When CdAs2 (I4122) is calculated with r2SCAN+D3(BJ), the onset of strong absorption (10 per μm) is 1.871 eV, the reflectance at 589 nm is 43.33 %, the refractive index at 589 nm is 4.691, the extinction coefficient at 589 nm is 0.849, the refractive index at 193 nm is 1.272 and the extinction coefficient at 193 nm is 2.263.
When Hf1 Pt1 S8 Sn2 (P3m1) (biaxially strained by +2.4% in the (0001) plane) is calculated with rev-vdW-DF2, the onset of strong absorption (10 per μm) is 1.642 eV, the reflectance at 589 nm is 37.24 %, the refractive index at 589 nm is 3.803, the extinction coefficient at 589 nm is 1.082, the refractive index at 193 nm is 2.351 and the extinction coefficient at 193 nm is 2.150.
We ran r2SCAN meta-GGA on BaZn2As2 (P-3m1) and found that its onset of strong absorption (10 per μm) is 1.724 eV, its reflectance at 589 nm is 40.66 %, its refractive index at 589 nm is 4.052, its refractive index at 193 nm is 1.216 and its extinction coefficient at 193 nm is 2.354.
When ordered Cd₀.₅Zn₀.₅Se₀.₂₅Te₀.₇₅ (P4̄m2) is calculated with mBJ, the onset of strong absorption (10 per μm) is 2.935 eV, the reflectance at 589 nm is 23.63 %, the refractive index at 589 nm is 2.888, the extinction coefficient at 589 nm is 0.103, the refractive index at 193 nm is 1.784 and the extinction coefficient at 193 nm is 2.074.
We ran HSE06 hybrid DFT on Ba2 Br6 K1 Tl1 (R3) and found that its onset of strong absorption (10 per μm) is 5.418 eV, its reflectance at 589 nm is 7.071 %, its refractive index at 589 nm is 1.724, its extinction coefficient at 589 nm is 0.000, its refractive index at 193 nm is 2.275 and its extinction coefficient at 193 nm is 0.724.
When thortveitite-type scandium pyrogermanate (9 GPa) is calculated with HSE06 hybrid DFT, the onset of strong absorption (10 per μm) is 7.195 eV, the reflectance at 589 nm is 7.919 %, the refractive index at 589 nm is 1.783, the extinction coefficient at 589 nm is 0.000, the refractive index at 193 nm is 2.110 and the extinction coefficient at 193 nm is 0.000. As measured, Sc2Ge2O7 (C2/m) at ambient pressure has a refractive index of 1.847.
We ran r2SCAN0 on RbAlS2 (Immm) and found that its onset of strong absorption (10 per μm) is 6.214 eV, its reflectance at 589 nm is 8.801 %, its refractive index at 589 nm is 1.844, its extinction coefficient at 589 nm is 0.000, its refractive index at 193 nm is 2.508 and its extinction coefficient at 193 nm is 0.217.
When Cs1 In1 Se1 (P4/nmm) is calculated with AM05, the onset of strong absorption (10 per μm) is 1.983 eV, the reflectance at 589 nm is 30.63 %, the refractive index at 589 nm is 3.383, the extinction coefficient at 589 nm is 0.545, the refractive index at 193 nm is 1.252 and the extinction coefficient at 193 nm is 1.174.
When Ag1 La1 Pb1 Se3 (P2₁/m) is calculated with PBE0, the onset of strong absorption (10 per μm) is 3.413 eV, the reflectance at 589 nm is 24.69 %, the refractive index at 589 nm is 2.975, the extinction coefficient at 589 nm is 0.000, the refractive index at 193 nm is 1.697 and the extinction coefficient at 193 nm is 2.071.
We ran DFT (PBEsol) on KCO2H (Cmcm) (-2% biaxial strain in the (100) plane) and found that its onset of strong absorption (10 per μm) is 5.596 eV, its reflectance at 589 nm is 5.731 %, its refractive index at 589 nm is 1.629, its extinction coefficient at 589 nm is 0.000, its refractive index at 193 nm is 1.468 and its extinction coefficient at 193 nm is 0.685.
We ran DD-RSH-CAM on LiBiO2 (P4/nmm) and found that its onset of strong absorption (10 per μm) is 2.006 eV, its reflectance at 589 nm is 26.90 %, its refractive index at 589 nm is 2.923, its extinction coefficient at 589 nm is 0.778, its refractive index at 193 nm is 1.978 and its extinction coefficient at 193 nm is 1.306.
We ran rev-vdW-DF2 on In1 S1 Sb1 Se2 (P3m1) (uniaxial strain ε = -1% along [112̄0]) and found that its onset of strong absorption (10 per μm) is 1.504 eV, its reflectance at 589 nm is 44.02 %, its refractive index at 589 nm is 3.954, its extinction coefficient at 589 nm is 1.926, its refractive index at 193 nm is 1.214 and its extinction coefficient at 193 nm is 1.592.
We ran GW (G₀W₀@PBE) on La2ScAlO6 (R-3) and found that its onset of strong absorption (10 per μm) is 7.435 eV, its reflectance at 589 nm is 10.80 %, its refractive index at 589 nm is 1.979, its extinction coefficient at 589 nm is 0.000, its refractive index at 193 nm is 2.344 and its extinction coefficient at 193 nm is 0.000.
We ran RS-DDH on Ga2 Mg2 O5 (P6₃/mmc) and found that its onset of strong absorption (10 per μm) is 5.671 eV, its reflectance at 589 nm is 7.276 %, its refractive index at 589 nm is 1.739, its extinction coefficient at 589 nm is 0.000, its refractive index at 193 nm is 1.953 and its extinction coefficient at 193 nm is 0.234.
When CsRbK2Sr4Bi4 (I4mm) is calculated with r2SCAN meta-GGA, the onset of strong absorption (10 per μm) is 2.045 eV, the reflectance at 589 nm is 29.44 %, the refractive index at 589 nm is 3.279, the extinction coefficient at 589 nm is 0.527, the refractive index at 193 nm is 1.000 and the extinction coefficient at 193 nm is 1.182.
When Ge1 Na2 S1 Se2 (Cmc2₁) is calculated with r2SCAN meta-GGA, the onset of strong absorption (10 per μm) is 2.756 eV, the reflectance at 589 nm is 16.54 %, the refractive index at 589 nm is 2.371, the extinction coefficient at 589 nm is 0.000, the refractive index at 193 nm is 2.023 and the extinction coefficient at 193 nm is 1.374.
When C2 N2 Te1 (Cmce) is calculated with optPBE-vdW, the onset of strong absorption (10 per μm) is 3.955 eV, the reflectance at 589 nm is 11.18 %, the refractive index at 589 nm is 2.005, the extinction coefficient at 589 nm is 0.000, the refractive index at 193 nm is 1.917 and the extinction coefficient at 193 nm is 1.046.
When Ca2AuO2I (R-3m) (+0.75% biaxial strain in the (10-10) plane) is calculated with DFT (PBEsol), the onset of strong absorption (10 per μm) is 3.118 eV, the reflectance at 589 nm is 17.93 %, the refractive index at 589 nm is 2.469, the extinction coefficient at 589 nm is 0.000, the refractive index at 193 nm is 2.295 and the extinction coefficient at 193 nm is 1.495.
When Lu1 O4 Sb1 (I4₁/amd) is calculated with DFT (PBEsol), the onset of strong absorption (10 per μm) is 3.208 eV, the reflectance at 589 nm is 17.00 %, the refractive index at 589 nm is 2.402, the extinction coefficient at 589 nm is 0.058, the refractive index at 193 nm is 2.104 and the extinction coefficient at 193 nm is 0.743.
When Ca1 O6 Pb2 Zr1 (F4̄3m) (constrained to the CaTiPb₂O₆ lattice) is calculated with HSE06 hybrid DFT, the onset of strong absorption (10 per μm) is 5.093 eV, the reflectance at 589 nm is 13.26 %, the refractive index at 589 nm is 2.146, the extinction coefficient at 589 nm is 0.000, the refractive index at 193 nm is 2.438 and the extinction coefficient at 193 nm is 0.890.
We ran r2SCAN meta-GGA on chalcopyrite-type CuPN₂ (biaxially strained by -2.4% in the (001) plane) and found that its onset of strong absorption (10 per μm) is 3.543 eV, its reflectance at 589 nm is 19.30 %, its refractive index at 589 nm is 2.567, its extinction coefficient at 589 nm is 0.000, its refractive index at 193 nm is 2.168 and its extinction coefficient at 193 nm is 0.955.
We ran r2SCAN meta-GGA on B2 Ga1 In4 P7 (Imm2) ((010)-plane biaxial strain: +3%, cell clamped out of plane) and found that its onset of strong absorption (10 per μm) is 2.158 eV, its reflectance at 589 nm is 35.98 %, its refractive index at 589 nm is 3.951, its extinction coefficient at 589 nm is 0.417, its refractive index at 193 nm is 1.410 and its extinction coefficient at 193 nm is 2.620.
When Cu2InBSe4 (Fmm2) is calculated with r2SCAN meta-GGA, the onset of strong absorption (10 per μm) is 1.626 eV, the reflectance at 589 nm is 26.41 %, the refractive index at 589 nm is 2.987, the extinction coefficient at 589 nm is 0.583, the refractive index at 193 nm is 2.198 and the extinction coefficient at 193 nm is 1.663.
We ran evGW0@PBEsol on Pb2ZrTiO6 (P4/mmm) and found that its onset of strong absorption (10 per μm) is 4.090 eV, its reflectance at 589 nm is 19.39 %, its refractive index at 589 nm is 2.573, its extinction coefficient at 589 nm is 0.000, its refractive index at 193 nm is 2.287 and its extinction coefficient at 193 nm is 1.663. Experiment gives PbZr0.5Ti0.5O3 (alloy, P4mm) a refractive index of 2.54 (film, ellipsometry at 633 nm).